Computed values

1. PbBiAu₄ (F4̄3m): rSCAN average DOS within approximately ±0.4 eV of the Fermi level 0.306 states/eV per atom
2. ordered Mg₀.₅Zn₀.₅Se (P3m1): HSE06@PBE theoretical band gap Eg 2.7 eV
3. zinc blende aluminum monophosphide (F4̄3m), uniaxially strained by +1% along [111]: PBEsol polycrystalline P-wave velocity 7.904 km/s, transverse acoustic velocity vT in polycrystalline form 4.436 km/s, θD from the mean sound velocity 536.5 K; vs experiment: unstrained AlP (F-43m): Debye temperature 687 K (300 K)
4. CaZn2Sb2 (P-3m1): PET-OMAD-S (machine-learned potential) V/N 25 Å3/atom; vs experiment: volume 25.50 Å³/atom (diffraction)
5. β-brass (ZnCu) (Pm3̄m): LDA average DOS within approximately ±0.2 eV of the Fermi level 0.243 states/eV per atom, average electron speed at the Fermi level 13.00 10⁵ m/s
6. AlYN₂ (P4/nmm): r2SCAN theoretical band gap Eg 0.8 eV
7. ordered CdTe₀.₇₅S₀.₂₅ (Cm): PET-OMAD-S (machine-learned potential) transverse acoustic velocity vT in polycrystalline form 1.543 km/s, θD from the mean sound velocity 163.5 K
8. PbAlGeH (P3m1): LDA V/N 18 Å3/atom
9. sodium indate (R3̄m), uniaxially strained by -0.5% along [0001]: PET-OMat-S (machine-learned potential) strain energy 0.122 meV atom⁻¹, uniaxial stress (tension positive) -0.603 GPa
10. boron antimonide (F4̄3m): PBEsol V/N 18 Å3/atom
11. AgY (Pm3̄m): PET-OMAD-S (machine-learned potential) (remark: without LO-TO splitting) highest optical phonon frequency at Γ 126 cm-1
12. L11 CuPt (R3̄m): PBE (remark: doubtful) average DOS within approximately ±0.2 eV of the Fermi level 0.442 states/eV per atom
13. antifluorite disodium selenide: GW (G₀W₀@PBEsol) theoretical band gap Eg 3.7 eV
14. cubic perovskite potassium metatantalate, (001) in-plane biaxial strain of -2.4%: CHGNet 0.3.0 (machine-learned potential) strain energy 22.16 meV atom⁻¹, mean in-plane normal stress in the tension-positive convention -11.67 GPa
15. zinc blende indium monophosphide (F4̄3m), uniaxially strained by -2.25% along [001]: GFN1-xTB (tight binding) strain energy 1.968 meV atom⁻¹, uniaxial stress (tension positive) -1.035 GPa
16. rock salt rubidium fluoride: PET-OMAD-S (machine-learned potential) Poisson's ratio (Voigt–Reuss–Hill average) 0.278, polycrystalline P-wave velocity 3.513 km/s, transverse acoustic velocity vT in polycrystalline form 1.949 km/s, θD from the mean sound velocity 230.3 K; vs experiment: Poisson's ratio 0.276 (298.15 K), longitudinal speed of sound 3.42 km/s (rock salt, polycrystal), transverse speed of sound 1.828 km/s (rock salt, 295 K, Hill average of single-crystal constants, ultrasonic pulse), Debye temperature 221 K (rocksalt, calorimetric, low-temperature limit)
17. MoB (Cmcm), on the lattice of NbB: PBEsol avg. NN distance rNN 2.135 angstrom, Mo-site bond length averaged over the 7 nearest neighbours 2.419 angstrom
18. rock salt zirconium(III) nitride (Fm3̄m), at a pressure of 10 GPa: PBEsol (remark: without LO-TO splitting) highest optical phonon frequency at Γ 536 cm-1
19. vacancy-ordered double perovskite rubidium hexachlorotitanate(IV): PBEsol lowest zone-center optical phonon frequency (negative if imaginary) 40.12 cm-1
20. Sc₃MgB₈ (P6/mmm): LDA average DOS within approximately ±0.4 eV of the Fermi level 0.292 states/eV per atom
21. rock salt calcium monoselenide (Fm3̄m), (001) in-plane biaxial strain of +2.4%: PBEsol mass density 3.771 g cm⁻³, avg. NN distance rNN 2.910 angstrom, shortest Ca–X distance (X in the first shell) 2.910 angstrom, distance from Ca to its farthest first-shell neighbor 3.002 angstrom, strain perpendicular to the (001) plane -0.741 %; vs experiment: unstrained CaSe (Fm-3m): density 3.82 g/cm³
22. YHg (Pm-3m): PET-OMAD-S (machine-learned potential) polycrystalline P-wave velocity 3.241 km/s, transverse acoustic velocity vT in polycrystalline form 1.651 km/s, θD from the mean sound velocity 189.5 K
23. ordered Hf₀.₅Zr₀.₅B (P4/mmm): PBEsol average DOS within approximately ±0.2 eV of the Fermi level 0.552 states/eV per atom, average electron speed at the Fermi level 6.616 10⁵ m/s, unscreened plasma energy averaged over polarisation directions 6.926 eV, in-plane Drude plasma frequency 6.926 eV, c-axis Drude plasma frequency 6.926 eV, ρ × λ (directional average) 7.120 10⁻¹⁶ Ω m²
24. CaF2-type Ga₂Pt, fixed PtAl₂ cell: PBEsol average DOS within approximately ±0.2 eV of the Fermi level 0.370 states/eV per atom, average electron speed at the Fermi level 10.81 10⁵ m/s
25. cubic calcium difluoride, at a pressure of 8 GPa: PBEsol harmonic mean of the directional hole effective masses 1.788 m0
26. Sr₂PI (R3̄m): PET-OMat-S+D3(BJ) (machine-learned potential) V/N 34 Å3/atom
27. Cu₂LuSi₂ (I4/mmm): PET-OMAD-S (machine-learned potential) V/N 15 Å3/atom
28. B2 titanium monoaluminide: PBEsol V/N 16 Å3/atom
29. B6O (R-3m), -3% biaxial strain in the (0001) plane: PET-OMAD-S (machine-learned potential) strain energy 28.60 meV atom⁻¹, mean in-plane normal stress in the tension-positive convention -22.24 GPa
30. NbSiAs (P4/nmm), (001) in-plane biaxial strain of -2%: MACE-MPA-0 (machine-learned potential) strain energy 15.14 meV atom⁻¹, mean in-plane normal stress in the tension-positive convention -7.421 GPa
31. B1 magnesium monoxide, (111) in-plane biaxial strain of -3.6%: WC V/N 9 Å3/atom; vs experiment: unstrained MgO (Fm-3m): volume 9.34 Å³/atom (diffraction)
32. B1 lanthanum monotelluride, (111) in-plane biaxial strain of -1.5%: MACE-MPA-0 (machine-learned potential) (remark: without LO-TO splitting) highest optical phonon frequency at Γ 137 cm-1